Computed values

hexagonal SiC (P6$_3$/mmc), (10$\bar{1}$0) face, 4.9 Å film / PBE+D3 (remark: doubtful: the gap is so narrow that the bands may be crossed or inverted) / calculated minimum direct band gap 0.485 eV; vs experiment: bulk SiC (3C, F-43m): smallest direct gap = 6.0 eV (298 K)
trigonal magnesium cadmium zinc oxide Mg$_2$CdZnO$_4$ (P3m1) / HSE06@PBE / calculated minimum direct band gap 2.129 eV
aluminum arsenide AlAs, slab model of the (10$\bar{1}$0) surface, about 14 Å thick, with N for the outermost As / PBE / calculated minimum direct band gap 1.030 eV
LaSi2NbO8 (I-4m2) / PBE / calculated minimum direct band gap 2.353 eV
trigonal magnesium cadmium zinc oxide MgCdZnO$_3$ (P3m1), (11$\bar{2}$0) face, 10.1 Å film / PBE / calculated minimum direct band gap 1.176 eV
rutile HfO$_2$, (001) face, 9.6 Å film / PBE / calculated minimum direct band gap 4.006 eV; vs experiment: bulk HfO2 (monoclinic, P21/c): smallest direct gap = 5.61 eV (powder, 300 K, diffuse reflectance)
In4TeSeS2 (Cm), 2D sheet, 2 ML / HSE06@PBE / calculated minimum direct band gap 1.755 eV
vacancy-ordered double perovskite Cs$_2$HfCl$_6$ / r2SCAN / calculated minimum direct band gap 4.637 eV; vs experiment: optical gap = 5.6 eV (powder, photoluminescence excitation maximum of the intrinsic 375 nm emission)
trigonal magnesium zinc oxide MgZnO$_2$ (P3m1), (11$\bar{2}$0) face, 8.2 Å film / PBEsol / calculated minimum direct band gap 2.127 eV; vs experiment: MgZnO2 (alloy, P63mc): band gap = 4.5 eV (film)
PtS, (101) film, about 9 Å thick, with O for the outermost S / PBEsol / calculated minimum direct band gap 0.278 eV
tetragonal zirconium titanium oxide ZrTiO$_4$ (I$\bar{4}$m2), (100) face, 3.9 Å film / HSEsol / calculated minimum direct band gap 5.497 eV; vs experiment: bulk ZrTiO4 (alloy, Pbcn): band gap = 3.65 eV (diffuse reflectance at room temperature)
monoclinic LiPO$_2$H$_2$ (C2/m), 2D sheet, 2 layers / HSE06@PBE / calculated minimum direct band gap 6.794 eV
cubic lithium fluoride LiF (Fm$\bar{3}$m), (001) face, 13.7 Å film / MS2 / calculated minimum direct band gap 7.390 eV; vs experiment: bulk LiF (Fm-3m): band gap = 13.7 eV (single crystal, optical absorption)
orthorhombic SrCuO$_2$, (001) face, 8.0 Å film / PBE / calculated minimum direct band gap 0.561 eV; vs experiment: SrCuO2 (Cmcm): optical gap = 1.42 eV (roughly, for light polarised along the Cu–O chains, at 300 K, by optical absorption and photoreflectance, on a single crystal)
hexagonal Rb-Bi compound Rb$_3$Bi (P6$_3$/mmc), (0001) face, 17.4 Å film / revPBE+D3(BJ) (remark: doubtful: the gap is so narrow that the bands may be crossed or inverted) / calculated minimum direct band gap 0.197 eV
Pb3SSeTe (I4mm, No. 107), (100) surface, slab thickness = 8.7 Å / PBE / calculated minimum direct band gap 0.873 eV
tetragonal indium gallium antimonide In$_4$GaSb$_5$ (I$\bar{4}$m2), (100) face, 4.6 Å film / optB88-vdW / calculated minimum direct band gap 0.742 eV; vs experiment: bulk Ga0.2In0.8Sb (alloy, F-43m): band gap = 0.23 eV (polycrystal, 300 K, electrical and optical)
Ga3AlPAs3 (Cm), (010) surface, 4.0 Å film / r2SCAN / calculated minimum direct band gap 2.247 eV
neighborite (NaMgF$_3$), (001) face, 8.0 Å film / PBEsol / calculated minimum direct band gap 5.812 eV
rhombohedral InGaSSe (R3m) / HSE06 / calculated minimum direct band gap 1.254 eV
rock-salt SrTe (Fm$\bar{3}$m) / HSE06+D3(BJ) / calculated minimum direct band gap 3.333 eV; vs experiment: smallest direct gap = 3.6 eV (optical spectroscopy)
monoclinic GaAl$_3$PSb$_3$ (Cm), (010) face, 6.3 Å film / HSE06 (remark: doubtful: the step to a band edge, which was taken from another method's bands, may not hold here) / calculated minimum direct band gap 0.632 eV
monoclinic TiSiN$_2$O (Cc), (010) face, 5.8 Å film / LDA / calculated minimum direct band gap 1.941 eV
InAlPAs (Pm), (010) surface, 18.4 Å film / PBEsol / calculated minimum direct band gap 1.225 eV
InNbO4 (P2/c), (001) surface, 10.3 Å film / HSE03 / calculated minimum direct band gap 3.892 eV
quartz-type GeO$_2$, (0001) face, 5.8 Å film / HSE06 / calculated minimum direct band gap 3.500 eV; vs experiment: bulk GeO2 (hexagonal, quartz type, P3121): band gap = 6.6 eV
orthorhombic magnesium zinc fluoride MgZnF$_4$ (Cmmm), (100) face, 13.4 Å film / HSE06@PBE / calculated minimum direct band gap 6.692 eV
trigonal Y$_2$O$_2$S, (11$\bar{2}$0) face, 3.8 Å film / PBE / calculated minimum direct band gap 2.724 eV
β-Ge3N4 (P63/m), (0001) surface, 7.7 Å film / PBEsol / calculated minimum direct band gap 0.840 eV
tetragonal gallium aluminum nitride GaAlN$_2$ (P4/mmm), (110) face, 10.4 Å film / HSE06@PBE / calculated minimum direct band gap 2.559 eV
Ga$_2$PSb, slab model of the (11$\bar{2}$0) surface, about 8 Å thick ({110} on the underlying cubic axes), with Bi for the outermost Sb / PBE / calculated minimum direct band gap 1.189 eV
WS2 (P63/mmc), sheet, 3 layers / MS2 / calculated minimum direct band gap 1.918 eV; vs experiment: bulk WS2 (P63/mmc): smallest direct gap = 1.97 eV (spectroscopic ellipsometry)